## Mg2PN3 (No. 36), ε_biax = +2.4% in the (100) plane, all other strains zero
DD-r2SCANH results
calculated band gap E_g: 5.7 eV
experiment: unstrained Mg2PN3 (Cmc21): band gap 5.0 eV (powder, diffuse reflectance)

## Ag8Tl (No. 139)
PET-MAD-S 1.6 (machine-learned potential) results
C44: 32.52 GPa
Poisson's ratio (Voigt–Reuss–Hill average): 0.364
polycrystalline longitudinal sound velocity: 3.136 km s⁻¹
transverse acoustic velocity v_T in polycrystalline form: 1.452 km s⁻¹
elastic-constant Debye temperature T_D: 184.7 K

## MoMn2B4 (No. 71)
r2SCAN results
volume per atom: 9 Å^3/atom

## SrMnAgP (P4/nmm)
PBEsol results
total magnetic moment per atom: 0.4 μB/atom

## Mo3Se4Te2 (No. 156), at 4 GPa
r2SCANh results
calculated minimum direct energy gap: 1.425 eV

## Ag2Bi2ZrO4Se2 (No. 139), biaxially strained by -1.5% in the (001) plane
HSE06 results
calculated band gap E_g: 1.5 eV

## NpB6 (No. 123)
HSE06 results
total magnetic moment per atom: 0.0 μB/atom

## In5AlN3As3 (No. 156)
HSE06 results
remark: doubtful: it includes the strain energy of another functional's geometry
E_f: -0.1 eV/atom

## BeCu2PbTe4 (No. 1)
SevenNet-0 (machine-learned potential) results
bulk elastic modulus: 43 GPa

## A-type Y2O3 (No. 164)
B3PW91 results
calculated band gap E_g: 6.1 eV
experiment: Y2O3 (cubic, Ia-3): band gap 5.6 eV

## TlSb2 (No. 191)
TPSS results
remark: doubtful
average band velocity magnitude at E_F: 10.04 10⁵ m/s

## ordered GaAs0.4Sb0.6 (No. 119)
vdW-DF-cx results
remark: doubtful: it includes the strain energy of another functional's geometry
E_f: -0.2 eV/atom

## CoPtPd2 (Pmm2)
PBEsol results
total magnetic moment per atom: 0.7 μB/atom

## ZnSnSb2 (No. 122)
r2SCAN+SOC results
E_f: -0.1 eV/atom

## ScHfZrTi5 (No. 38)
PBEsol results
volume per atom: 19 Å^3/atom

## Tl4MnSnF12 (R-3m), +1% biaxial strain in the (0001) plane
r2SCAN results
electron effective mass m*: 4.70 m_0

## Nb2CrFe3 (No. 194)
LDA results
remark: doubtful: it includes the strain energy of another functional's geometry
E_f: -0.2 eV/atom

## rock-salt ScN
SevenNet-0 (machine-learned potential) results
remark: without LO-TO splitting
highest Γ-point phonon frequency: 217 1/cm
experiment: ScN (Fm-3m): highest zone-centre phonon 340.7 cm⁻¹ (film, spectroscopic ellipsometry)

## RuCo3Ni3 (R3m), +2.25% biaxial strain in the (0001) plane, other dimensions held
r2SCAN results
calculated band gap E_g: 0.0 eV

## Lu2Zr2S7 (No. 227)
r2SCAN results
bulk elastic modulus: 85 GPa

## HfZrCu2Ga2 (P-6m2), +0.5% uniaxial strain along [0001]
r2SCAN results
average DOS within approximately ±0.4 eV of the Fermi level: 0.622 states/eV per atom
energy relative to the unstrained structure: -0.011 meV atom⁻¹
uniaxial stress σ (positive in tension): 0.520 GPa

## Zr4SnSe6Te4 (No. 156)
rev-vdW-DF2 results
E_f: -1.0 eV/atom

## Ru5NiSi6 (No. 12), ε_[010] = +2%, uniaxial
PBEsol results
volume per atom: 12 Å^3/atom

## NiZr4N5 (No. 87)
MS0 results
remark: doubtful: it includes the strain energy of another functional's geometry
E_f: -1.4 eV/atom

## Hf2TiO5 (No. 36), at 6 GPa
PBEsol results
remark: doubtful: it relaxed to a cell whose proportions differ from the given one's by over 8%
total magnetic moment per atom: 0.1 μB/atom

## ordered Cd0.5Hg0.5VO3 (No. 1), ordered, space group P1, 100% unlike pairs
PBEsol results
volume per atom: 15 Å^3/atom

## Hf4CO (No. 25)
HSE06 results
average DOS within approximately ±0.4 eV of the Fermi level: 0.328 states/eV per atom

## IrO2 (P42/mnm), +4.5% shear strain between [110] and [001]
LDA results
average DOS within approximately ±0.2 eV of the Fermi level: 0.454 states/eV per atom
energy relative to the unstrained structure: 7.519 meV atom⁻¹
τ: 5.203 GPa

## In2MnZnF6 (No. 225)
PBEsol results
a: 8.318 Å
calculated density: 5.355 g/cm³
nearest-neighbor distance averaged over all atoms: 2.235 Å
smallest first-neighbour distance of zinc: 2.052 Å
longest Zn–X distance (X = first-shell neighbor): 2.052 Å

## Pb4ZnS3Se2 (I4mm), on the lattice of Pb4CdS3Se2
PBEsol results
remark: doubtful: the gap is so narrow that the bands may be inverted
electron effective mass m*: 0.22 m_0

## Co2InAg3Au4 (Amm2)
WC results
remark: not the ground state; doubtful: it includes the strain energy of another functional's geometry
E_f: 0.1 eV/atom

## Pb4MgSeTe4 (No. 139)
r2SCAN results
median of the optical transition energies: 2.541 eV